First-principles data

Ga2InSb3 in I-4m2, no. 119; PET-OMAD-S (machine-learned potential); volume per atom: 30.5 Å³/atom
face-centered cubic Pd; PET-OMAD-S (machine-learned potential); volume per atom: 14.5 Å³/atom [lab value: volume = 14.75 Å³/atom (diffraction)]
CrB-type CaSi in Cmcm, no. 63, under 2 GPa pressure; PBEsol; volume per atom: 22.3 Å³/atom [lab value: CaSi (Cmcm) at ambient pressure: volume = 24.22 Å³/atom (diffraction)]
Sc3MgB8 in P6/mmm, no. 191; PET-OMAD-S (machine-learned potential); volume per atom: 9.7 Å³/atom
BN in F-43m, no. 216, biaxial ε_∥ = -3%, (110) plane; GFN1-xTB (tight binding); volume per atom: 5.6 Å³/atom [lab value: unstrained BN (F-43m): volume = 5.91 Å³/atom (diffraction)]
In2AlPAs2 in I-4m2; PBE; volume per atom: 26.5 Å³/atom
rock-salt TaC in Fm-3m, no. 225; r2SCAN; volume per atom: 11.1 Å³/atom [lab value: volume = 11.04 Å³/atom (diffraction)]
NbTa2C3 in I4/mmm, no. 139; r2SCAN; volume per atom: 11.2 Å³/atom
L12 LaPd3 in Pm-3m, -2.4% biaxial strain in the (001) plane; PBEsol; volume per atom: 17.5 Å³/atom [lab value: unstrained LaPd3 (Pm-3m): volume = 18.98 Å³/atom (diffraction)]
antiperovskite Ti3InC in Pm-3m; PBEsol; volume per atom: 14.8 Å³/atom
Al6Ru in R-3, no. 148; PBEsol; volume per atom: 14.9 Å³/atom
fluorite CaF2; RPBE; volume per atom: 14.7 Å³/atom [lab value: volume = 13.58 Å³/atom (diffraction)]
rock-salt LaS in Fm-3m, no. 225; SevenNet-l3i5 (machine-learned potential); volume per atom: 25.4 Å³/atom [lab value: volume = 25.08 Å³/atom (diffraction)]
In2Au in Fm-3m, no. 225, under 8 GPa pressure; PBE; volume per atom: 22.3 Å³/atom [lab value: In2Au (Fm-3m) at ambient pressure: volume = 22.91 Å³/atom (diffraction)]
β-quartz-type BeF2; SevenNet-0 (machine-learned potential); volume per atom: 12.5 Å³/atom [lab value: volume = 12.43 Å³/atom (diffraction)]
YAlN2 in P3m1, at 3 GPa; PET-OMAD-S (machine-learned potential); volume per atom: 13.8 Å³/atom
MgInAlO4 in R3m; RPBE; volume per atom: 11.9 Å³/atom
ordered Si0.5Ge0.5 in P-6m2, no. 187, biaxial ε_∥ = -2.4%, (10-10) plane; PBEsol; volume per atom: 20.5 Å³/atom
Heusler InNi2Mg; LDA; volume per atom: 13.6 Å³/atom
B2AlNP2 in Imm2, no. 44; revPBE+D3(BJ); volume per atom: 11.1 Å³/atom
AlBP2 in P-4m2, no. 115, biaxial ε_∥ = -0.75%, (110) plane; PBE; volume per atom: 15.9 Å³/atom
CaCN2 in R-3m, no. 166; PBEsol; volume per atom: 14.2 Å³/atom [lab value: volume = 14.54 Å³/atom (diffraction)]
TiSiC2 in P3m1, no. 156; TPSS; volume per atom: 11.7 Å³/atom
Ta2WN3 in P-6; r2SCAN; volume per atom: 11.2 Å³/atom
WMoN in I-4m2; SevenNet-l3i5 (machine-learned potential); volume per atom: 12.2 Å³/atom
NbMo2CN2 in I4mm, no. 107; PBE; volume per atom: 10.9 Å³/atom
Ta2Nb3 in R-3m; r2SCAN; volume per atom: 18.0 Å³/atom
wurtzite AlN in P63mc, -2.25% biaxial strain in the (0001) plane; PET-MAD-S 1.6+D3(BJ) (machine-learned potential); volume per atom: 10.0 Å³/atom [lab value: unstrained AlN (P63mc): volume = 10.43 Å³/atom (diffraction)]
kotulskite (PdTe), biaxial ε_∥ = -0.75%, (0001) plane; r2SCAN; volume per atom: 21.6 Å³/atom [lab value: unstrained PdTe (P63/mmc): volume = 21.17 Å³/atom (diffraction)]
KF in Fm-3m; PBEsol; volume per atom: 18.5 Å³/atom [lab value: volume = 19.11 Å³/atom (diffraction)]
defect chalcopyrite ZnGa2S4 in I-4; PBEsol; volume per atom: 20.4 Å³/atom
rutile IrO2, biaxial ε_∥ = +0.8%, (001) plane; PBEsol; volume per atom: 10.6 Å³/atom [lab value: unstrained IrO2 (P42/mnm): volume = 10.68 Å³/atom (diffraction)]